Simulation summary

| Compound | Symmetry | Method | Volume [Å3/atom] | experiment |
|---|---|---|---|---|
| cubic perovskite SrNbO3 | Pm-3m, cubic | r²SCAN | 13.2 | SrNbO3 (Pnma): volume = 13.07 Å³/atom (diffraction) |